First-principles data

With DFT-PBEsol, we obtain for AlGaS3 (Cm) a formation enthalpy of -0.8 eV atom⁻¹.

Calculations on In2AlGaS6 (R3) with PBE+D2 (remark: doubtful: it includes the strain energy of another functional's geometry) yield a formation enthalpy of -0.6 eV atom⁻¹.

With MACE-MPA-0 (machine-learned potential), we obtain for AlSc2YN4 (R3m) a formation enthalpy of -1.6 eV atom⁻¹.

Calculations on NiCoFe2 (P4/mmm) with AM05 (remark: doubtful: it includes the strain energy of another functional's geometry) yield a formation enthalpy of 0.0 eV atom⁻¹.

Calculations on wurtzite GaN (P63mc) with MACE-MPA-0 (machine-learned potential) yield a formation enthalpy of -0.5 eV atom⁻¹. When GaN (P63mc) is measured, the formation enthalpy is -37.7 kcal/mol (standard heat of formation extracted from N2 equilibrium pressure curve, equilibrium N2 pressure).

Calculations on Al3Sc4YN8 (Pm) with DFT-PBEsol yield a formation enthalpy of -1.6 eV atom⁻¹.

Calculations on ordered NiGe0.5Si0.5 (Pmc2_1) with optB86b-vdW (remark: doubtful: it includes the strain energy of another functional's geometry) yield a formation enthalpy of -0.4 eV atom⁻¹.

Calculations on orthorhombic germanium monoselenide with DFT (LDA) (remark: doubtful: it includes the strain energy of another functional's geometry) yield a formation enthalpy of -0.2 eV atom⁻¹. In the lab, it shows a formation enthalpy of -50.3 kJ/mol, or -0.26066 eV/atom (298.15 K).

With DFT-PBEsol, we obtain for NiAgBaP2 (I-4m2) a formation enthalpy of -0.5 eV atom⁻¹.

Calculations on potassium gold(III) chloride (P2_1/c) with DFT-PBEsol (remark: doubtful: it includes the strain energy of another functional's geometry) yield a formation enthalpy of -1.0 eV atom⁻¹. In the lab, KAuCl4 (P21/c) shows a formation enthalpy of -609 kJ/mol (isoperibol solution calorimetry).

With DFT-PBE, we obtain for PdAuSn2 (P-3m1) a formation enthalpy of -0.4 eV atom⁻¹.

Calculations on GeSi5 (C2/m) with PET-OMat-S (machine-learned potential) yield a formation enthalpy of 0.0 eV atom⁻¹.

With DFT-PBE, we obtain for Fe2CoNiB4 (Pm) (remark: doubtful: it includes the strain energy of another functional's geometry) a formation enthalpy of -0.3 eV atom⁻¹.

Calculations on Ti5C2N3 (R-3m) with DFT (LDA) (remark: doubtful: it includes the strain energy of another functional's geometry) yield a formation enthalpy of -1.7 eV atom⁻¹.

With rev-vdW-DF2, we obtain for ordered Sn0.5Ge0.5Se (P2_1/m) a formation enthalpy of -0.3 eV atom⁻¹.

Calculations on Ga3In2As4Sb (R3m) with PET-OMAD-S (machine-learned potential) yield a formation enthalpy of -0.2 eV atom⁻¹.

Calculations on TiZrHfSiO8 (I-4m2) with DFT (LDA) (remark: doubtful: it includes the strain energy of another functional's geometry) yield a formation enthalpy of -3.6 eV atom⁻¹.

With DFT (LDA), we obtain for PtIrGe2 (Pmn2_1) a formation enthalpy of -0.5 eV atom⁻¹.

Calculations on ordered Ta0.75Nb0.25P (C2) with r2SCAN+rVV10 (remark: doubtful: it includes the strain energy of another functional's geometry) yield a formation enthalpy of -1.1 eV atom⁻¹.

Calculations on a two-dimensional crystal of ordered Mo0.5W0.5Se2 (C2/m) (number of layers: 1) with rev-vdW-DF2 (remark: doubtful: it includes the strain energy of another functional's geometry) yield a formation enthalpy of -0.5 eV atom⁻¹.

With PET-OMat-S (machine-learned potential), we obtain for a two-dimensional crystal of Pt2TiTe2Se4 a formation enthalpy of -0.6 eV atom⁻¹.

Calculations on BZO (I4/mcm) with DFT-PBEsol (remark: doubtful: it includes the strain energy of another functional's geometry) yield a formation enthalpy of -3.4 eV atom⁻¹. In experiments on BaZrO3 (Pm-3m), the formation enthalpy is -1780 kJ/mol (298 K, Barin's thermochemical tables).

Calculations on ZrHfPbBaO6 (Pmmm) with DFT-PBEsol yield a formation enthalpy of -3.0 eV atom⁻¹.

Calculations on Pt3S2Se4 (C2/m) with DFT-PBEsol yield a formation enthalpy of -0.4 eV atom⁻¹.

Calculations on Sr3BaSi4N8 (Cm) with PET-MAD-S 1.6 (machine-learned potential) yield a formation enthalpy of -1.4 eV atom⁻¹.

With PBE+D3, we obtain for ordered Ga0.25Al0.75N (P3m1) (remark: doubtful: it includes the strain energy of another functional's geometry) a formation enthalpy of -1.3 eV atom⁻¹.

With DFT-PBE, we obtain for ZrHf3SSe7 (Cm) (remark: doubtful: it includes the strain energy of another functional's geometry) a formation enthalpy of -1.4 eV atom⁻¹.

With SevenNet-l3i5 (machine-learned potential), we obtain for Pt2PdNi3Si3 (Amm2) a formation enthalpy of -0.6 eV atom⁻¹.

With PBE+D3(BJ), we obtain for theta-Al2O3 (C2/m) (remark: doubtful: it includes the strain energy of another functional's geometry) a formation enthalpy of -3.0 eV atom⁻¹. In the lab, Al2O3 (α, R-3c) shows a formation enthalpy of -1675.7 kJ/mol, or -3.4735 eV/atom.

Calculations on Sn2Si2Ge3C (Cm) with DFT-PBE yield a formation enthalpy of 0.4 eV atom⁻¹.

With PET-OMAD-S+D3(BJ) (machine-learned potential), we obtain for a sheet of HfSnS2Se2 (P2/m) (1 layer) a formation enthalpy of -0.8 eV atom⁻¹.

With DFT-r2SCAN, we obtain for ZrCe3O8 (Pm-3m) a formation enthalpy of -3.7 eV atom⁻¹.